When the tetragonal Ru₄MnV₅ (101) surface (P4/mmm, No. 123) (film 11.5 angstroms in thickness) is calculated with r2SCAN+rVV10, the calculated energy band gap is 0.00 eV.
We ran r2SCAN+SOC on the orthorhombic RhRu₃ (100) surface (Imm2, No. 44) (film 5.4 angstroms in thickness) and found that its calculated energy band gap is 0.00 eV.
When a (100) thin film of Al₂Ga₂Mn₃ (thickness t ≈ 8 Å (ordered-cell indices)) is calculated with HSE, the calculated energy band gap is 0.00 eV.
We ran r²SCAN on the ilmenite-type SnZnO₃ (112̄0) surface (film 8.0 angstroms in thickness) and found that its calculated energy band gap is 1.95 eV. In the lab, bulk SnZnO3 (R-3) shows a band gap of 3.7 eV (powder, optical absorption).